DFT results

TmNaO$_{2}$ (space group I4$_{1}$/amd), +3% biaxial strain parallel to (001); DFT-PBE; max. atomic spin moment m$_{s}$ 1.813 μB; strain energy per atom 15.72 meV/atom; mean in-plane stress (negative in compression) 6.030 GPa
Hf3NbO8 (space group P-4m2); MACE-MPA-0 (machine-learned potential); mean atomic volume 11.2 A^3/atom
SnSi7 (space group P-43m); DFT (LDA); G$_{Hill}$ 57.82 GPa; Young's modulus E in the Hill approximation 142.2 GPa; c$_{11}$ 146.5 GPa; c$_{12}$ 58.18 GPa; c$_{44}$ 69.25 GPa; VRH Poisson's ratio 0.230
InBSBr$_{4}$ (space group F$\bar{4}$3m); PET-MAD-S 1.6 (machine-learned potential); frequency of the lowest Γ-point optical mode (negative values denote imaginary frequencies) -63.64 cm-1
Sn$_{2}$WNbS$_{8}$ (space group Cm), +2% uniaxial deformation along [100]; PBE+D3(BJ); mean atomic volume 20.7 A^3/atom
GeSi$_{6}$ (space group R3m), +4.5% [11$\bar{2}$0]/[1$\bar{1}$00] shear strain; Tersoff (force field); strain energy per atom 7.464 meV/atom; σ$_{shear}$ 2.604 GPa
ordered Ta$_{0.6}$Nb$_{0.4}$C (space group Cm); MACE-MPA-0 (machine-learned potential) (remark: without LO-TO splitting); highest optical phonon frequency at Γ 569 cm-1
sulvanite NbCu$_{3}$S$_{4}$ (space group P$\bar{4}$3m), -1% uniaxial deformation along [001]; DFT (LDA) (remark: without LO-TO splitting); highest optical phonon frequency at Γ 443 cm-1 [lab value: unstrained NbCu3S4 (P-43m): highest zone-centre phonon 440 cm⁻¹ (infrared reflectivity)]
fluorite-type PtGa2 (space group Fm-3m); DFT-PBEsol; mean atomic volume 17.4 A^3/atom [lab value: volume 17.21 Å³/atom (diffraction)]
ordered SnS$_{1.5}$Se$_{0.5}$ (space group Pmc2$_{1}$), -1% uniaxial deformation along [010]; HSE06@PBE; calculated band gap E$_{g}$ 1.45 eV
Si-II; DFT-PBE; bulk modulus B 108 GPa [lab value: Si (diamond, Fd-3m): bulk modulus 97.88 GPa]
B20 RuSi, -1.5% uniaxial deformation along [111]; DFT-PBE; mean atomic volume 13.2 A^3/atom
ordered Zr$_{0.25}$Ti$_{0.75}$Si (space group Pm); DFT (LDA) (remark: doubtful: it includes the strain energy of another functional's geometry); enthalpy of formation -0.87 eV per atom
CdSnSSe (space group Pmm2); DFT-PBE (remark: doubtful); static dielectric constant κ 15.0
PtPdSi$_{2}$ (space group Pmc2$_{1}$); PET-OMat-S (machine-learned potential); enthalpy of formation -0.60 eV per atom
Hf$_{2}$ZrPb$_{3}$O$_{9}$ (space group P4/mmm); DFT-r2SCAN (remark: doubtful: it includes the strain energy of another functional's geometry); enthalpy of formation -2.70 eV per atom
TaPb$_{2}$FeO$_{6}$ (space group Fm$\bar{3}$m), -3% uniaxial deformation along [001]; DFT-PBE (remark: not the ground state); crystallographic density D$_{x}$ 9.500 g/cm³; mean nearest-neighbor separation 2.149 angstrom; d$_{min}$(O–first shell) 1.944 angstrom; maximum distance from O to its first-shell neighbors 2.075 angstrom; avg. transverse strain ε$_{T}$ 1.099 %
Sn2GeSi (space group Pmm2), -0.75% biaxial strain in the (001) plane; DFT-PBEsol; cell length a 4.198 angstrom; b-axis length 4.254 angstrom; cell length c 6.127 angstrom; crystallographic density D$_{x}$ 5.132 g/cm³; mean nearest-neighbor separation 2.542 angstrom; d$_{min}$(Si–first shell) 2.475 angstrom
brannerite V$_{2}$CdO$_{6}$; DFT-PBEsol (remark: doubtful); effective mass of electrons 1.71 m_e
PbHgSe$_{2}$ (space group P3m1); DFT-PBE (remark: doubtful); directionally averaged hole effective mass (harmonic mean) 0.591 m_e
Pb$_{3}$SnSe$_{2}$Te$_{2}$ (space group Pm); HSE06@PBE (remark: doubtful: the step to a band edge, which was taken from another method's bands, may not hold here); calculated band gap E$_{g}$ 0.70 eV
ordered Hf$_{0.25}$Ti$_{0.75}$O$_{2}$ (space group C222), at p = 4 GPa; DFT-PBEsol (remark: doubtful); directionally averaged hole effective mass (harmonic mean) 2.194 m_e
BiSbSTe$_{2}$ (space group Cm); HSE06@PBE; calculated minimum direct band gap 0.413 eV
Co$_{2}$CdO$_{3}$ (space group P2$_{1}$/m); PBE+U; max. atomic spin moment m$_{s}$ 2.630 μB
InTe (space group Fm$\bar{3}$m), +0.5% biaxial strain parallel to (001); SevenNet-0 (machine-learned potential); mean atomic volume 31.6 A^3/atom [lab value: unstrained InTe (Fm-3m): volume 29.22 Å³/atom (diffraction)]
ZrPbSr$_{2}$O$_{6}$ (space group P4/mmm); SevenNet-0 (machine-learned potential); enthalpy of formation -2.43 eV per atom
GeSc$_{2}$Se$_{2}$Te$_{2}$ (space group I$\bar{4}$m2), +0.75% uniaxial deformation along [100]; DFT-r2SCAN; directionally averaged hole effective mass (harmonic mean) 0.415 m_e; strain energy per atom 0.538 meV/atom; uniaxial stress (+ tensile, − compressive) 0.916 GPa
Mg$_{2}$GeSiO$_{6}$ (space group R3); HSE06@PBE; calculated band gap E$_{g}$ 6.20 eV
C15 Pd$_{2}$Sr; RPBE; frequency of the lowest Γ-point optical mode (negative values denote imaginary frequencies) 76.72 cm-1
ZrSiC$_{2}$ (space group P3m1); revPBE; calculated band gap E$_{g}$ 0.89 eV
Ru$_{3}$LaSi$_{2}$ (space group P6/mmm), +1.5% biaxial strain parallel to (0001); PET-MAD-S 1.6 (machine-learned potential); mean atomic volume 16.7 A^3/atom [lab value: unstrained Ru3LaSi2 (P63/m): volume 16.55 Å³/atom (diffraction)]
CuPt-ordered GaP$_{0.5}$As$_{0.5}$ (space group R3m), +1.5% biaxial strain parallel to (0001); GFN1-xTB (tight binding); mean atomic volume 23.7 A^3/atom